Computed values

MACE-MPA-0 (machine-learned potential) predicts that RbSrLaTeO6 [F-43m] (remark: without LO-TO splitting) has a highest zone-center phonon frequency of 712 cm⁻¹.
SevenNet-l3i5 (machine-learned potential) predicts that NaAlSiO4 [P63] (remark: without LO-TO splitting) has a highest zone-center phonon frequency of 1103 cm⁻¹.
Measurements on unstrained GaP (F-43m) find a highest zone-centre phonon of 364.8 cm⁻¹ (far-infrared ellipsometry). PBEsol gives wurtzite gallium phosphide ((11-20) plane strained biaxially by +3%) (remark: without LO-TO splitting) a highest zone-center phonon frequency of 344 cm⁻¹.
PET-OMAD-S (machine-learned potential) gives NaAu4Sb2 [R-3m] (remark: without LO-TO splitting) a highest zone-center phonon frequency of 147 cm⁻¹.
PET-OMAD-S (machine-learned potential) gives PtAg3Sn4 [P2/m] (remark: without LO-TO splitting) a highest zone-center phonon frequency of 199 cm⁻¹.
SevenNet-0 (machine-learned potential) predicts that GeBi2STe3 [Imm2] (remark: without LO-TO splitting) has a highest zone-center phonon frequency of 193 cm⁻¹.
PET-OMAD-S (machine-learned potential) predicts that La3Mo2N3O4 [Immm] (remark: without LO-TO splitting) has a highest zone-center phonon frequency of 700 cm⁻¹.
Experiment gives unstrained BaF2 (fluorite, Fm-3m) a highest zone-centre phonon of 240.9 cm⁻¹ (single crystal, 300 K, Raman spectroscopy). PBE gives cubic barium fluoride [Fm-3m] (uniaxial strain ε = +0.8% along [111]) (remark: without LO-TO splitting) a highest zone-center phonon frequency of 230 cm⁻¹.